| Compound | Symmetry | Case | Method | Remark | Result | observed |
|---|---|---|---|---|---|---|
| Ag2Ga2SSe3 | C2, #5 | - | HSE | - | calculated maximum bandgap in the neighbourhood of the Fermi energy 1.664 eV; calculated E_gap (HOMO-LUMO) 1.664 eV | - |
| Ca2Sb2O7 | Imma | Sn substituting for Sb (site 1 of 2), 1 in 8 | GGA-PBEsol | - | calculated maximum bandgap in the neighbourhood of the Fermi energy 2.012 eV; calculated E_gap (HOMO-LUMO) 0.000 eV | undoped Ca2Sb2O7 (Imma): band gap 4.02 eV |
| zinc-blende ZnS | - | Pb_Zn, 1 in 16 | HSE | - | calculated maximum bandgap in the neighbourhood of the Fermi energy 2.450 eV; calculated E_gap (HOMO-LUMO) 2.450 eV | undoped ZnS (zincblende, F-43m): band gap 3.7 eV (300 K) |
| Ga5P4Sb | Cm, #8 | Sn_Ga (site 3 of 5), 1 in 15 | HSE | - | calculated maximum bandgap in the neighbourhood of the Fermi energy 1.362 eV; calculated E_gap (HOMO-LUMO) 0.000 eV | - |
| MgZn3S2Se2 | R3m, #160 | V_S⁰ (next to 4 Zn), 32-atom cell | OFR2 | - | calculated maximum bandgap in the neighbourhood of the Fermi energy 1.791 eV; calculated E_gap (HOMO-LUMO) 1.791 eV | - |
| SnGe2Si3N8 | R-3m, #166 | - | evGW0@r2SCAN | - | calculated maximum bandgap in the neighbourhood of the Fermi energy 3.470 eV; calculated E_gap (HOMO-LUMO) 3.470 eV | - |
| huanzalaite (magnesium tungstate) | - | - | mBJ | - | calculated maximum bandgap in the neighbourhood of the Fermi energy 4.562 eV; calculated E_gap (HOMO-LUMO) 4.562 eV | band gap 4.06 eV (wolframite, monoclinic) |
| KH4MnO2Cl3 | P-1, #2 | S_O (site 2 of 2), 1 in 8 | EV93 | - | calculated maximum bandgap in the neighbourhood of the Fermi energy 2.514 eV; calculated E_gap (HOMO-LUMO) 2.514 eV | - |
| HgZn7Se8 | Pm, #6 | - | PBE0 | - | calculated maximum bandgap in the neighbourhood of the Fermi energy 2.393 eV; calculated E_gap (HOMO-LUMO) 2.393 eV | - |
| LiAgAl2Se4 | I-4, #82 | Pb_Al (site 2 of 2), 1 in 8 | DFT-LDA | - | calculated maximum bandgap in the neighbourhood of the Fermi energy 1.187 eV; calculated E_gap (HOMO-LUMO) 0.000 eV | - |
| CaPtF6 (calcium hexafluoroplatinate) | R-3, #148 | Mg_Ca, 1 in 4 | WC | - | calculated maximum bandgap in the neighbourhood of the Fermi energy 2.191 eV; calculated E_gap (HOMO-LUMO) 2.191 eV | - |
| Sr2Bi2O2Te3 | C2/m, #12 | He_i⁰, 27-atom cell | DD-r2SCANH | - | calculated maximum bandgap in the neighbourhood of the Fermi energy 1.386 eV; calculated E_gap (HOMO-LUMO) 1.386 eV | - |
| In4S2Se3Te | - | Te_S⁰ (site 1 of 2) in a sheet, 20-atom cell | HISS+SOC | - | calculated maximum bandgap in the neighbourhood of the Fermi energy 0.941 eV; calculated E_gap (HOMO-LUMO) 0.941 eV | - |
| Al5AsSb4 | I-4, #82 | H_i⁰, 40-atom cell | HSE12 | - | calculated maximum bandgap in the neighbourhood of the Fermi energy 0.934 eV; calculated E_gap (HOMO-LUMO) 0.848 eV; total spin magnetic moment of the cell 1 Bohr magnetons; maximum spin magnetic moment on a single atom 0.340 Bohr magnetons | - |
| HgZnS2 | Pmc21, #26 | Bi_Zn, 1 in 8 | AM05 | - | calculated maximum bandgap in the neighbourhood of the Fermi energy 0.773 eV; calculated E_gap (HOMO-LUMO) 0.000 eV | - |
| SnSb2Te4 | R-3m, #166 | Ta_Sn, 1 in 4 | B3PW91 | doubtful | calculated maximum bandgap in the neighbourhood of the Fermi energy 0.495 eV; calculated E_gap (HOMO-LUMO) 0.495 eV | - |
| Ga8Se3S5 | P1, #1 | - | HSE06+D3(BJ) | - | calculated maximum bandgap in the neighbourhood of the Fermi energy 2.138 eV; calculated E_gap (HOMO-LUMO) 2.138 eV | - |
| chalcopyrite copper aluminum ditelluride | - | Ge_Te, 25% Ge | CAM-B3LYP | - | calculated maximum bandgap in the neighbourhood of the Fermi energy 3.946 eV; calculated E_gap (HOMO-LUMO) 3.946 eV | undoped CuAlTe2 (I-42d): band gap 2.06 eV |
| CdZn3S4 | Cm, #8 | - | HSE | - | calculated maximum bandgap in the neighbourhood of the Fermi energy 2.873 eV; calculated E_gap (HOMO-LUMO) 2.873 eV | Cd0.25Zn0.75S (alloy, P63mc): band gap 3.2 eV (film, optical absorption) |
| ZnN6 | C2, #5 | Au_Zn, 12.5% Au | HISS | doubtful: the cell isn't fully relaxed | calculated maximum bandgap in the neighbourhood of the Fermi energy 2.378 eV; calculated E_gap (HOMO-LUMO) 2.217 eV; total spin magnetic moment of the cell 1 Bohr magnetons; maximum spin magnetic moment on a single atom 0.495 Bohr magnetons | - |
| Li4ZnN2 | R-3m | - | HSE | - | calculated maximum bandgap in the neighbourhood of the Fermi energy 2.055 eV; calculated E_gap (HOMO-LUMO) 2.055 eV | - |
| 3R-molybdenum disulfide | - | As_S (site 1 of 2), 5.56% As | rVV10 | - | calculated maximum bandgap in the neighbourhood of the Fermi energy 0.680 eV; calculated E_gap (HOMO-LUMO) 0.000 eV | - |
| Al3BNP3 | Cm, #8 | S_N, 16.7% S | HSE | - | calculated maximum bandgap in the neighbourhood of the Fermi energy 1.022 eV; calculated E_gap (HOMO-LUMO) 0.000 eV | - |
| MnS2 (manganese disulfide) | - | 2D sheet | HISS | - | calculated maximum bandgap in the neighbourhood of the Fermi energy 1.150 eV; calculated E_gap (HOMO-LUMO) 1.150 eV; maximum spin magnetic moment on a single atom 3.569 Bohr magnetons | - |
| Sr4As2Te | I41/amd, #141 | - | optB86b-vdW | - | calculated maximum bandgap in the neighbourhood of the Fermi energy 1.175 eV; calculated E_gap (HOMO-LUMO) 1.175 eV | - |
| Mg2CdZn2S5 | I-4m2, #119 | Sb_S (next to 2 Cd and 2 Mg), 1 in 25 | AK13 | - | calculated maximum bandgap in the neighbourhood of the Fermi energy 1.890 eV; calculated E_gap (HOMO-LUMO) 1.239 eV | - |
| TaNbV2O10 | P1, #1 | - | DD-RSH-CAM | - | calculated maximum bandgap in the neighbourhood of the Fermi energy 4.613 eV; calculated E_gap (HOMO-LUMO) 4.613 eV | - |
| In3Ga5Te4Se4 | Pm, #6 | - | HSE06+D3(BJ) | - | calculated maximum bandgap in the neighbourhood of the Fermi energy 1.215 eV; calculated E_gap (HOMO-LUMO) 1.215 eV | - |
| Cu2ZnSnS4 (CZTS) | I-42m, #121 | Se_Cu, 1 in 10 | HSE | - | calculated maximum bandgap in the neighbourhood of the Fermi energy 1.090 eV; calculated E_gap (HOMO-LUMO) 0.000 eV | - |
| YAgHfS4 | Imma, #74 | Ta_Hf, 25% Ta | HSE | - | calculated maximum bandgap in the neighbourhood of the Fermi energy 1.026 eV; calculated E_gap (HOMO-LUMO) 0.000 eV | - |
| chalcopyrite silver aluminum sulfide | - | Bi_S, 1 in 16 | GGA-PBEsol | - | calculated maximum bandgap in the neighbourhood of the Fermi energy 0.510 eV; calculated E_gap (HOMO-LUMO) 0.142 eV | undoped AgAlS2 (I-42d): band gap 3.13 eV (single crystal, room-temperature gap) |
| Ba2HfZrO6 | Fm-3m, #225 | - | PBE0@PBE | - | calculated maximum bandgap in the neighbourhood of the Fermi energy 5.878 eV; calculated E_gap (HOMO-LUMO) 5.878 eV | - |